formula & symmetry & theory & elastic constant C33 [GPa] & elastic constant C44 [GPa] & elastic constant C66 [GPa] & lab value \\
\hline
tetragonal Mo$_2$N & - & r²SCAN+D3 & 437 & 48.0 & 166 & - \\
rocksalt NaF & Fm$\bar{3}$m & rVV10 & 113 & 27.2 & 27.2 & C44 = 28.1 GPa (cubic, single crystal, 298 K) \\
rocksalt HfN & Fm$\bar{3}$m & r²SCAN+D4 & 621 & 127 & 127 & C44 = 150 GPa (rock salt) \\
VErO$_4$ & I4$_1$/amd & PBE0 & 338 & 51.9 & 21.6 & C33 = 313 GPa (Brillouin scattering), C44 = 50.1 GPa (Brillouin scattering), C66 = 17.7 GPa (Brillouin scattering) \\
Ni$_2$Si & Pnma & BEEF-vdW & 318 & 53.4 & 68.7 & - \\
HT-CoLiO2 & - & DFT-r2SCAN & 247 & 70.0 & 147 & - \\
cubic BaSnO3 & Pm-3m & HSE06+D3 & 318 & 108 & 108 & - \\
Be4Si2O7(OH)2 & Cmc21 & revTPSS & 214 & 88.2 & 60.9 & - \\
tetragonal Pb$_2$CsBr$_5$ & - & B3LYP & 11.2 & 4.2 & 10.3 & - \\
Mo & - & r²SCANh & 520 & 117 & 117 & C44 = 109 GPa (body-centered cubic, quoted earlier experiment) \\
α-Mg$_2$SiO$_4$ & - & DFT-PBE & 298 & 73.0 & 59.1 & - \\
A15 Mo$_3$Si & - & r²SCANh & 525 & 129 & 129 & C44 = 130 GPa (single crystal, nanoindentation) \\